Calculated properties

At the DFT (PBEsol) level, PdCuZnAl [#216] shows a bulk modulus K of 152 GPa. At the PET-OMAD-S (machine-learned potential) level, La2LiZnSi2 [#187] shows a bulk modulus K of 65 GPa. According to DFT (PBEsol), CsHg2InSe4 [#23] has a bulk modulus K of 15 GPa. At the DFT (PBEsol) level, Ca2PdSe [#166] shows a bulk modulus K of 49 GPa. At the SevenNet-0 (machine-learned potential) level, ZrSiC2 [#160] (remark: doubtful: the cell is unstable against strain in DFT) shows a bulk modulus K of 175 GPa. According to DFT (PBEsol), KNaI2Cl4 [#2] has a bulk modulus K of 10 GPa. According to DFT (PBEsol), LaAuMgSb2 [#156] has a bulk modulus K of 53 GPa. At the PET-MAD-S 1.6+D3(BJ) (machine-learned potential) level, InAlCl6 [#5] shows a bulk modulus K of 20 GPa. At the DFT (PBEsol) level, InAlBAs3 [#8] shows a bulk modulus K of 78 GPa. At the PET-MAD-S 1.6 (machine-learned potential) level, Zn3Cd2HgTe6 [#156] shows a bulk modulus K of 42 GPa. According to SevenNet-0 (machine-learned potential), ZrPd5Ga [P4/mmm] has a bulk modulus K of 152 GPa. At the PET-OMAD-S (machine-learned potential) level, Al2GaBAs4 [Pmm2] shows a bulk modulus K of 77 GPa. According to DFT (PBEsol), Zn3TeO2 [#36] has a bulk modulus K of 100 GPa. According to DFT (PBEsol), AgLi4NBr2 [#166] has a bulk modulus K of 42 GPa. According to DFT (PBEsol), HfTi2PtS8 [#12] has a bulk modulus K of 46 GPa. According to PET-OMAD-S (machine-learned potential), CsCl-type LuZn has a bulk modulus K of 74 GPa. At the rVV10 level, TlBiCl6 [#149] shows a bulk modulus K of 12 GPa. According to DFT (PBEsol), Ti2AuNiAl2 [#187] has a bulk modulus K of 145 GPa. According to DFT (PBEsol), BaPd2P2 [#139] has a bulk modulus K of 69 GPa. At the DFT (PBEsol) level, WB2 [#166] shows a bulk modulus K of 325 GPa. Experimentally, WB2 (P63/mmc) has a bulk modulus of 349 GPa (powder, ultrasonic). According to PET-OMat-S (machine-learned potential), Zr2CSi [Pmn21] (remark: doubtful: it relaxed to a cell whose proportions differ from the given one's by over 8%) has a bulk modulus K of 107 GPa. At the DFT (PBEsol) level, MgYIr2In2 [#164] shows a bulk modulus K of 109 GPa. At the MACE-MPA-0 (machine-learned potential) level, InB2AsSb2 [#156] shows a bulk modulus K of 42 GPa. According to DFT (PBEsol), MgCd2Ir9 [#44] has a bulk modulus K of 281 GPa.